First-principles data

We ran rigid-ion Morse (force field) on GeMgO$_3$ (No. 155) and found that its bulk modulus is 197 GPa. Experimentally, GeMgO3 (ilmenite, R-3) has a bulk modulus of 195 GPa (powder, isothermal, diamond anvil cell XRD). We ran M06-2X on α-N$_2$SZr$_2$ (-1.6% [0001] uniaxial strain) and found that its theoretical E$_g$ is 4.0 eV. As measured, N2SZr2 (P63/mmc) has an optical gap of 2.9 eV (film, nanostructure, 99 nm, ellipsometry). We ran SCAN on CdMgSe$_3$Zn (No. 156) and found that its theoretical E$_g$ is 1.5 eV. We ran DFT-r2SCAN on AlAsIn$_3$N$_2$P (No. 1) (remark: without LO-TO splitting) and found that its highest-frequency Γ mode without LO–TO splitting is 649 1/cm. When F$_3$Na$_3$O$_3$W (No. 146) is calculated with DFT-PBEsol (remark: doubtful), the direction-averaged hole mass m$_h$ (harmonic mean) is 9.161 mₑ. When HfO$_6$ScTa (No. 102) (+1.5% [100] uniaxial strain) is calculated with DFT-PBEsol, the mean atomic volume is 12 Å^3/atom. When Mg2Cd2Hg2TeS5 (C2) (+3% uniaxial strain along [010]) is calculated with DFT-PBEsol, the mean atomic volume is 26 Å^3/atom. We ran DFT-r2SCAN on Al$_3$NP$_2$ (No. 156) and found that its enthalpy of formation is -0.7 eV atom⁻¹.